Computed values

formula	space group	system	method	result	experimental value
TiNb3C4	Cmmm	-	r2SCAN	net magnetic moment 0.00 μB/atom	-
rhombohedral La4Ti3O12	R-3, #148	-	HSE06	calculated least direct gap 4.57 eV; calculated band gap with spin-orbit coupling 4.55 eV	band gap = 3.95 eV (powder, diffuse reflectance onset)
MnCr2S4	C2/m	-	r2SCAN	mean linear thermal expansion at 300 K in the full quasi-harmonic approximation by r2SCAN 11.1 10⁻⁶/K; share of the positive part of the expansion at 300 K that modes with a negative Grüneisen parameter cancel, by r2SCAN 0.00 %	-
hexagonal Sb2Te	P-3m1	(0001) surface	r2SCAN+rVV10	surface energy 0.21 J/m2	-
monoclinic InAl2P3	Cc, #9	-	HSE06	calculated least direct gap 2.49 eV	-
rhombohedral Fe5Co4Ge	R-3m, #166	(11-20) slab	r2SCAN	work function 4.81 eV	-
orthorhombic Ta3Al	Cmcm, #63	element: Al	r2SCAN, with a core hole	mean Al 2p3/2 binding energy with a core hole 71.67 eV; range of the Al 2p3/2 binding energies over the sites 0.00 eV	-
monoclinic ordered AgAlTe1.5Se0.5	C2, #5	-	HSEsol	net magnetic moment 0.00 μB/atom	-
monoclinic Cu2SiS3	Cc	-	AMSET without the carriers' screening of phonons (r2SCAN's bands fitted to HSE06's, with spin-orbit coupling)	share of polar phonons in the pure crystal's scattering of holes at 600 K 92 %; ratio of the best axis's peak power factor with holes at 600 K by AMSET to the worst axis's at that doping 2.9; peak power factor with holes at 600 K by AMSET along the best axis 32.0 μW/(cm K²); conductivity with 10¹⁹ holes per cm³ at 600 K by AMSET 16 S/cm; mobility with 10¹⁹ holes per cm³ at 600 K by AMSET 10 cm²/(V s)	-
monoclinic Sc3Se2S2	C2/m, #12	-	anisotropic Eliashberg theory in r2SCAN	superconducting temperature by anisotropic Eliashberg theory in r2SCAN, with any correction for spin-orbit coupling 0.0 K	-
tetragonal LaSc4Pd5	P4/mmm, #123	-	r2SCAN	phonon-limited resistivity at 300 K along the best direction 13.22 μΩ cm	-
Ca3MoO6	R-3	-	HSE06	calculated least direct gap 4.11 eV; density 3.76 g/cm³; energy above competing phases -6 meV/atom	-
cubic BaSnO3	Pm-3m	-	r2SCAN0	net magnetic moment 0.00 μB/atom	-
pyrite-type PdN2	-	-	r2SCAN	calculated band gap 0.00 eV	-
monoclinic KLiZnO2	C2/m, #12	(001) slab	r2SCAN+rVV10	surface energy 0.55 J/m2	-
B2 ScPd	-	(221) slab	r2SCAN	work function 3.44 eV	-
tetragonal BeSiSb2	I-42d, #122	-	r2SCAN	net magnetic moment 0.00 μB/atom	-
karrooite (MgTi2O5)	Cmcm, #63	-	Boltzmann equation in r2SCAN	share of the lattice thermal conductivity that is tunnelling between modes at 300 K by the Boltzmann equation in r2SCAN 7.20 %; ratio of the best direction's lattice thermal conductivity to the worst's at 300 K by the Boltzmann equation in r2SCAN 1.17; lattice thermal conductivity in r2SCAN at 300 K in the worst direction 9.22 W/(m K); mean width of the phonons, as a share of their frequency, at 300 K by the Boltzmann equation in r2SCAN 2.87 %; mean lattice thermal conductivity at 300 K by the Boltzmann equation in r2SCAN 9.88 W/(m K)	-
cubic BaLa2O4	Fd-3m, #227	-	r2SCAN	electron-phonon coupling λ with 0.1 electrons per atom in r2SCAN 1.21; logarithmic mean energy of the phonons that couple with 0.1 electrons per atom in r2SCAN 13.2 meV; superconducting temperature by anisotropic theory with 0.1 electrons per atom in r2SCAN 14.5 K; superconducting temperature with 0.1 electrons per atom in r2SCAN 14.2 K	-
orthorhombic Fe3Co5	Cmmm, #65	-	r2SCAN	bulk modulus 199 GPa	-
tetragonal CaTi4O9	P4/n, #85	-	the Bethe-Salpeter equation (on r2SCAN's bands)	binding energy of the lowest singlet exciton by the Bethe-Salpeter equation 0.978 eV; height of the lowest singlet exciton above the lowest triplet 108.6 meV; best-polarised oscillator strength of the first bright exciton 0.41 per nm³; total oscillator strength of the first bright exciton 0.27 per nm³; separation of the lowest singlet from the first that isn't dark 7 meV; height of the first bright exciton above the lowest singlet 7 meV	-
monoclinic Zn3V2O8	C2/m, #12	-	r2SCAN+U	net magnetic moment 0.00 μB/atom	-
LaY2Te4	Cmcm	-	r2SCAN+rVV10	formation energy -1.73 eV/atom	-
ZnRh2O4	Fd-3m	(111) surface	r2SCAN	surface energy 1.75 J/m2	-